First-principles data

crystal & space group & system & functional & remark & result & measured \\
\hline
HfSSe & - & Se_{Hf}^× (next to 2 S and 4 Se) in a sheet, 36-atom supercell, elemental reference states & r2SCAN & - & formation energy 5.98 eV & - \\
IrMo2ReTa4 & Pmmm, No. 47 & - & WC & doubtful: it includes the strain energy of another functional's geometry & Ta4Mo3Ir–Ta4Re3Ir mixing energy (Pmmm endmembers as reference) -35.81 meV per atom & - \\
Ni2CuIn2 & P3m1 & - & PBEsol & - & elastic tensor component C33 241.3 GPa; elastic tensor component C44 27.44 GPa; νH 0.357; aggregate compressional wave velocity VP 4.466 km s⁻¹; transverse wave speed cT in a polycrystalline solid 2.103 km s⁻¹; elastic Debye temperature θD 282.1 K & - \\
Au2In2Sn & P-3m1, No. 164 & - & MACE-MPA-0 (machine-learned potential) & - & Hill shear modulus 6.88 GPa; isotropic Young's modulus in the Voigt–Reuss–Hill (VRH) scheme 19.65 GPa; elastic tensor component C11 60.38 GPa; elastic tensor component C12 42.55 GPa; elastic tensor component C13 40.31 GPa; elastic tensor component C33 48.50 GPa & - \\
RhSc4Zr & C2/m, No. 12 & - & r2SCAN & - & E_f -0.35 eV atom⁻¹ & - \\
Li2MgSnS4 & Pc & - & SevenNet-0 (machine-learned potential) & - & E_f -1.05 eV atom⁻¹ & - \\
rhombohedral Bi2Te3 & - & - & rev-vdW-DF2 & - & V/N 34.8 Å³/atom & volume = 33.87 Å³/atom (diffraction) \\
Te2Ti6Zn & P-62m, No. 189 & Zn_{Ti}^× (11-fold site), 27 atoms/cell & LDA & - & DOS within ~0.4 eV of EF 0.881 states/eV per atom & - \\
MnNiSe2 & P-3m1 & - & PBEsol & - & DOS within ~0.4 eV of EF 0.563 states/eV per atom; spin polarization near the Fermi level 12.18 %; max. atomic spin moment ms 3.498 μ_B & - \\
ordered Sn0.0625Si0.4375Ge0.5 & Pmm2, No. 25 & - & rev-vdW-DF2 & - & theoretical maximum gap around the Fermi energy 0.264 eV; theoretical E_LUMO − E_HOMO 0.264 eV & - \\
BeHSbSr & P3m1, No. 156 & Bi_{Sb}, 1 out of 9 & HSE06 & - & theoretical maximum gap around the Fermi energy 1.938 eV; theoretical E_LUMO − E_HOMO 1.938 eV & - \\
K2NiF4-type Ca2O4Si(001) surface & - & 17.4 Å slab & LDA & - & theoretical VBM–CBM gap 3.14 eV & - \\
Ag4Cu & - & (001) surface slab, approximately 9 Å thick, {111} in cubic notation, with zinc replacing the outermost silver & HSE06 & - & work function Φ 4.41 eV & - \\
ScZrRuCo & P4mm & (110) surface, 4.5 Å film & HSE06 & - & theoretical VBM–CBM gap 0.00 eV & - \\
Nb5W3 & Cmmm, No. 65 & - & MACE-MPA-0 (machine-learned potential) & - & K0 243 GPa & - \\
I7Nb3Te & P3m1, No. 156 & 2D slab, 3-layer stack & r2SCAN+D3(BJ) & doubtful & ionization energy 4.17 eV & - \\
Al3Ca3PtSn2(10-10) surface & P-62m, No. 189 & 12.5 Å slab & vdW-DF3-opt1 & - & DOS within ~0.2 eV of EF 0.509 states/eV per atom & - \\
WN2 & P6422 & (11-20) surface, 12.6 Å film & r2SCAN & - & work function Φ 5.32 eV & - \\
MoPd7Rh & Fmm2, No. 42 & - & MACE-MPA-0 (machine-learned potential) & - & E_f -0.08 eV atom⁻¹ & - \\
Ag2F6Ir & P-31m, No. 162 & Hg_{Ag}, 1 out of 6 & HSE06 & - & DOS within ~0.4 eV of EF 0.153 states/eV per atom; spin polarization near the Fermi level -100 %; total spin magnetic moment of the cell 2 μ_B; max. atomic spin moment ms 0.410 μ_B & - \\
AgAl6CuNi2 & P3m1, No. 156 & v_{Ni}^× (site 1 of 2), 40 atoms/cell & LDA & - & DOS within ~0.4 eV of EF 0.225 states/eV per atom & - \\
Ni3Sn & I4/mmm, No. 139 & Bi_{Sn}, 1 out of 8 & HSE06 & - & DOS within ~0.4 eV of EF 0.427 states/eV per atom & - \\
Cd4SnS3Te2 & Cm & neutral Te vacancy (next to 3 Cd and 3 Sn), 30-atom cell & OFR2 & - & DOS within ~0.4 eV of EF 0.164 states/eV per atom & - \\
WTiO4 & P21 & (001) surface, 10.1 Å film & PBEsol+DMFT & - & largest screened d-shell local moment in the paramagnetic phase 0.000 μ_B; largest instantaneous d-shell magnetic moment 1.233 μ_B & - \\